CsIrS2 (#194)
functional: HSE06
calculated minimum direct band gap: 2.38 eV
calculated band gap with SOC: 2.26 eV

KAcSn2O6 (#155)
functional: HSE06
calculated minimum direct band gap: 3.23 eV

NaPaO3 (#161)
functional: HSE06
calculated minimum direct band gap: 5.15 eV

KBr2 (#12)
functional: HSE06
calculated minimum direct band gap: 3.28 eV

La2TeF4 (#166)
functional: HSE06
calculated minimum direct band gap: 3.22 eV

GaB2F7 (#8)
functional: HSE06
calculated minimum direct band gap: 6.82 eV

defect chalcopyrite Hg2GeSe4
functional: HSE06
calculated minimum direct band gap: 1.29 eV
crystallographic density Dx: 6.84 g/cm3
signed distance to the hull of all other phases (positive above): 1 meV/atom
expt.: band gap 1.17 eV (powder, UV-vis diffuse reflectance), density 7.2 g/cm³ (tetragonal, low-temperature modification, calculated from X-ray cell)

NaAuTe (#63)
functional: HSE06
calculated minimum direct band gap: 2.60 eV
crystallographic density Dx: 6.25 g/cm3
signed distance to the hull of all other phases (positive above): 20 meV/atom

silver iodide (#63)
functional: r2SCAN+rVV10
calculated minimum direct band gap: 1.40 eV
expt.: AgI (P63mc): band gap 2.8 eV

ζ-V2O5 (C2/m)
functional: HSE06
calculated minimum direct band gap: 3.21 eV
expt.: V2O5 (Pmmn): smallest direct gap 2.3 eV (powder, diffuse reflectance)

SrAlSiH (#164)
functional: HSE06
calculated minimum direct band gap: 0.85 eV

BaPtSe (#198)
functional: HSE06
calculated minimum direct band gap: 1.31 eV
crystallographic density Dx: 8.63 g/cm3
signed distance to the hull of all other phases (positive above): 300 meV/atom